First-principles data

| Compound | Symmetry | System | Functional | Remark | Result | measured |
|---|---|---|---|---|---|---|
| C14H12N2O4 | P-1 | at 6 GPa | TASK | doubtful | mean electron mass 4.11 m_e | - |
| BaBi2S6 | P-31m | - | SCAN | doubtful: it includes the strain energy of another functional's geometry | energy of formation -0.35 eV/atom | - |
| VGe2 (vanadium digermanide) | I4/mmm | - | r2SCAN | - | energy of formation -0.08 eV/atom | - |
| V2MoO8 | Cmm2 | - | TASK | - | mean electron mass 1.04 m_e | - |
| Ta2Mo2S7Te | P3m1 | +0.5% uniaxial strain along [1-100] | r2SCAN+D3(BJ) | - | volume 19.6 Å³/atom | - |
| Ta4C3P | R-3m | - | TM | - | volume 12.2 Å³/atom | - |
| TiB | Pnma | +1.5% uniaxial strain along [100] | r2SCAN+rVV10 | - | volume 10.6 Å³/atom | unstrained TiB (Pnma): volume = 10.67 Å³/atom (diffraction) |
| Mg5AgIn | P4/mmm | - | GAM | - | bulk modulus 41 GPa | - |
| Cd2Mg6S5Te3 | P3m1 | +1% biaxial strain in the (0001) plane | HSE06 | - | theoretical band gap 1.45 eV | - |
| MnWC2 | P63/mmc | - | PBEsol | - | volume 9.2 Å³/atom | - |
| LaCuGe | P-6m2 | +1.5% equibiaxial strain in (0001) | r2SCAN | - | density of states within about 0.2 eV of the Fermi level 0.491 states/eV per atom; mean Fermi velocity 2.568 10⁵ m/s; energy relative to the unstrained cell 6.027 meV/atom; mean in-plane stress, positive in tension 2.853 GPa | - |
| YbNiAs | P-62m | at 6 GPa | LAK | 4f levels left out | theoretical band gap 0.00 eV | - |
| Sr2SnO4 (strontium orthostannate) | P42/ncm | +1% [001] uniaxial strain, lateral dimensions fixed | r2SCAN | - | onset of strong absorption (10 per μm) 4.700 eV; reflectance at 589 nm 10.28 %; refractive index at 589 nm 1.944; extinction coefficient at 589 nm 0.000; refractive index at 193 nm 2.458; extinction coefficient at 193 nm 0.615 | - |
| C10H16N4O4 | P21/c | - | DSH | - | theoretical smallest direct gap 7.136 eV | - |
| LaEuTi2O6 | P4/mmm | - | PET-OMat-S (machine-learned potential) | - | bulk modulus 175 GPa | - |
| Cu3PS4 | P-43m | - | vdW-DF-cx | - | volume 17.4 Å³/atom | Cu3PS4 (Pmn21): volume = 17.52 Å³/atom (diffraction) |
| TiNi2Ga | P4/mmm | -1.6% equibiaxial strain in (001) | LAK | - | theoretical band gap 0.00 eV | - |
| MnPtTe | R3m | -1% uniaxial strain along [1-100] | PBEsol | - | density of states within about 0.4 eV of the Fermi level 0.319 states/eV per atom; largest spin moment on one atom 4.038 μB; energy relative to the unstrained cell 0.235 meV/atom; uniaxial stress, positive in tension -0.456 GPa | - |
| Co5Al4Ge | P4/mmm | AFM, alternating (100) planes | PBEsol | - | net moment 0.00 μB/atom | - |
| Zr2Cu3AgSn4 | C222 | - | r2SCAN | - | energy of formation -0.01 eV/atom | - |
| VFe2Pd6 | Fmmm | uniaxial strain ∥ [001]: -2% | PBEsol | doubtful | density of states within about 0.2 eV of the Fermi level 0.788 states/eV per atom; spin polarisation near the Fermi level -45.67 %; largest spin moment on one atom 2.875 μB; energy relative to the unstrained cell 2.311 meV/atom; uniaxial stress, positive in tension -2.643 GPa | - |
| Pb2Sn4BeCdTe8 | Fmmm | - | SOGGA | - | theoretical band gap 0.00 eV | - |
| Zr4NbC3N2 | R-3m | - | SevenNet-0 (machine-learned potential) | - | bulk modulus 260 GPa | - |
| MgTi3Ni4 | R-3m | - | vdW-DF-C09 | - | density of states within about 0.2 eV of the Fermi level 0.948 states/eV per atom | - |
| Cu7Tl | Fm-3m | - | r2SCAN+SOC | - | density of states within about 0.2 eV of the Fermi level 0.236 states/eV per atom | - |
| Cd5Hg2Se7 | R3m | - | HSE06 | - | theoretical smallest direct gap 0.799 eV | - |
| RuNiCu | Imm2 | at 7.5 GPa | SCAN | - | density of states within about 0.2 eV of the Fermi level 1.291 states/eV per atom; mean Fermi velocity 2.273 10⁵ m/s | - |
| NbMoSiC3 | P3m1 | 14% unlike-species pairs, P3m1 ordering | r2SCAN | - | volume 12.5 Å³/atom | - |
| ordered Si0.5Ge0.5 | P3m1 | - | M11-L | - | mean electron mass 0.29 m_e | - |
| Zn2CrS4 | P1 | - | BEEF-vdW | not the ground state; doubtful: it includes the strain energy of another functional's geometry | energy relative to the I-42m order 72.62 meV/atom | - |
| Fe2Ir4Pt3 | C2/m | constrained to the Fe2Ir4Ni3 lattice | HISS | - | theoretical band gap 0.00 eV | - |
| Pb5Si4C3 | Pm | at 2 GPa | LDA | - | density of states within about 0.4 eV of the Fermi level 0.262 states/eV per atom | - |